Simulation summary

DFT (r2SCAN) gives W2Mo2Ru3Rh (space group Pm) (-1.2% uniaxial strain along [100]) a length of lattice vector a of 6.452 Å, a length of lattice vector b of 2.774 Å, a lattice parameter c of 6.555 Å, a ρ_calc of 13.71 g/cc, a ⟨dNN⟩ of 2.705 Å and a minimum distance from Mo to its nearest neighbors of 2.694 Å.
SevenNet-0 (machine-learned potential) predicts that La2Ti2O7 (space group Cmc21) (+4.5% shear strain between [001] and [100]) has a strain energy Es of 7.356 meV atom⁻¹ and a σ_shear of 3.998 GPa.
DFT (r2SCAN) gives Ag5Pb2O6 (space group P-31m) (+4.5% [0001]/[11-20] shear strain) a ⟨dNN⟩ of 2.168 Å, a minimum distance from O to its nearest neighbors of 2.117 Å and a longest O–neighbour distance in the first coordination sphere of 2.319 Å.
DFT (PBEsol) predicts that PbNdV2O5 (space group P4/mmm) (remark: doubtful: the cells may be in different spin or electronic states, so their differences needn't come from the stated change) has a magnetic moment per atom of 0.51 μ_B/atom.
DFT (PBE) gives AlAs ((001) plane strained biaxially by -3%) a strain energy Es of 15.20 meV atom⁻¹ and an avg. in-plane stress (+ = tension) of -3.544 GPa.
DFT (PBEsol) gives Si4C3Ge (space group Amm2) ([001] axis strained uniaxially by +2%) an average DOS within approximately ±0.2 eV of the Fermi level of 0.118 states/eV per atom, a strain energy Es of 3.047 meV atom⁻¹ and a uniaxial normal stress (compression negative) of 4.433 GPa.
DFT (PBE) predicts that hexagonal WN (space group P-6m2) has a volume per atom of 10.3 A^3/atom. Experiment gives it a volume of 10.23 Å³/atom (diffraction).
DFT (PBE) predicts that tetragonal SrC2 (space group I4/mmm) ([001] axis strained uniaxially by +2%) has a lowest q = 0 optical phonon frequency ν_opt (minus sign if imaginary) of 191.1 cm-1.